Simulation summary

crystal, space group, case, measured, functional, result
MgGeP2, I-42d, (001) surface, -, r2SCAN meta-GGA, surface energy 0.96 J/m²
CaZn2N2, "P-3m1, #164", -, "band gap 1.9 eV (crystalline CaZn2N2, powder, 300 K, optical absorption)", r²SCANh, calculated least direct gap 1.81 eV; density 5.41 g/cm³; energy above competing phases -101 meV/atom
CsMgFeF6, Imma, -, -, r²SCAN+U, formation energy -3.20 eV per atom
Co4Ni3, "I4/mmm, #139", -, -, r2SCAN meta-GGA, volume 10.7 Å³ per atom
Fe4O5, "Cmcm, #63", -, volume 9.94 Å³/atom (diffraction), PBE0, volume 9.9 Å³ per atom
Ca2MnIr3, "R-3m, #166", -, -, r2SCAN meta-GGA, bulk modulus 139 GPa
ZnSe, "Fm-3m, #225", -, "ZnSe (F-43m): density 5.33 g/cm³, cohesive energy 2.58 eV per atom (heats of formation)", r2SCAN meta-GGA, density 6.38 g/cm³; cohesive energy 2.53 eV/atom; states at Fermi level 0.23 per eV per atom
HfTi2N4(001) slab, "Cmcm, #63", -, -, r²SCAN+rVV10, surface energy 1.98 J/m²